cubic MgAgSb (F-43m, cubic) was studied in DFT-PBEsol, where its cell volume per atom equals 22.6 Å3/atom. Measurements on MgAgSb (I-4c2) find a volume of 22.27 Å³/atom (diffraction).

Within DFT-PBEsol, TiP-type ZrAs (P63/mmc) (at 4 GPa) is found to have a cell volume per atom of 19.3 Å3/atom. Measurements on ZrAs (P63/mmc) at ambient pressure find a volume of 20.16 Å³/atom (diffraction).

Within DFT-r2SCAN, cubic GaP is found to have a cell volume per atom of 20.6 Å3/atom. When it is measured, the volume is 20.24 Å³/atom (diffraction).

cubic CaP6 (Pm-3m, cubic) was studied in DFT-PBEsol, where its cell volume per atom equals 25.8 Å3/atom.

tetragonal B2NAs (P-4m2, tetragonal) (under biaxial strain of -1% in the (001) plane) was studied in DFT-r2SCAN, where its cell volume per atom equals 9.4 Å3/atom.

Within rev-vdW-DF2, tetragonal TiAl (I4_1/amd, tetragonal) is found to have a cell volume per atom of 16.3 Å3/atom.

Within DFT-PBEsol, ScNi2Ga (Fm-3m) is found to have a cell volume per atom of 13.2 Å3/atom. Experiment gives ScNi2Ga (Fm-3m) a volume of 13.67 Å³/atom (diffraction).

orthorhombic Si2CSn (Fmm2, orthorhombic) (uniaxial strain ∥ [001]: +1%) was studied in DFT-r2SCAN, where its cell volume per atom equals 18.8 Å3/atom.

NaCl-type ScSb was studied in DFT-PBEsol, where its cell volume per atom equals 24.5 Å3/atom. When it is measured, the volume is 25.14 Å³/atom (diffraction).

antifluorite Mg2Si (uniaxial strain ∥ [111]: +2.4%) was studied in DFT-PBEsol, where its cell volume per atom equals 21.4 Å3/atom. As measured, unstrained Mg2Si (Fm-3m) has a volume of 21.34 Å³/atom (diffraction).

Within DFT-PBEsol, cubic Na2ZnGe (F-43m, cubic) is found to have a cell volume per atom of 19.0 Å3/atom. In the lab, Na2ZnGe (Cmcm) shows a volume of 23.45 Å³/atom (167 K, diffraction).

cubic ordered Cd0.25Zn0.75O (P-43m, cubic) was studied in DFT-PBEsol, where its cell volume per atom equals 12.8 Å3/atom.

Within PET-OMAD-S (machine-learned potential), cubic PdIn (Pm-3m, cubic) is found to have a cell volume per atom of 17.1 Å3/atom.

Within DFT-PBEsol, cubic KTaO3 is found to have a cell volume per atom of 12.7 Å3/atom. In experiments on KTaO3 (Pm-3m), the volume is 12.69 Å³/atom (298 K, diffraction).

Within DFT-PBEsol, cubic ordered BaSe0.75S0.25 (Pm-3m, cubic) is found to have a cell volume per atom of 34.5 Å3/atom.

In (Fm-3m) was studied in DFT-PBE, where its cell volume per atom equals 27.3 Å3/atom. In the lab, In (I4/mmm) shows a volume of 26.02 Å³/atom (diffraction).

cubic MgAg2In (Fm-3m, cubic) was studied in rSCAN, where its cell volume per atom equals 18.7 Å3/atom.

Au5Sn (R32) was studied in DFT-r2SCAN, where its cell volume per atom equals 18.4 Å3/atom. In the lab, it shows a volume of 17.88 Å³/atom (diffraction).

ZnTe (F-43m) (-0.5% biaxial strain in the (110) plane) was studied in DFT-PBEsol, where its cell volume per atom equals 27.7 Å3/atom. Experimentally, unstrained ZnTe (F-43m) has a volume of 28.08 Å³/atom (diffraction).

monoclinic ordered W0.25Mo0.75 (P2/m, monoclinic) was studied in SevenNet-l3i5 (machine-learned potential), where its cell volume per atom equals 16.0 Å3/atom.

Within DFT-PBE, CsCl-type CsBr (Pm-3m, cubic) is found to have a cell volume per atom of 39.7 Å3/atom.

cubic LaZn (Pm-3m, cubic) was studied in DFT-PBEsol, where its cell volume per atom equals 25.1 Å3/atom. Experimentally, it has a volume of 26.37 Å³/atom (diffraction).

trigonal AlBP2 (P3m1, trigonal) (uniaxial strain ∥ [1-100]: +1.5%) was studied in DFT-r2SCAN, where its cell volume per atom equals 16.1 Å3/atom.

Within DFT-PBEsol, perovskite KMgF3 (under biaxial strain of +2.4% in the (001) plane) is found to have a cell volume per atom of 13.2 Å3/atom. As measured, unstrained KMgF3 (Pm-3m) has a volume of 12.70 Å³/atom (diffraction).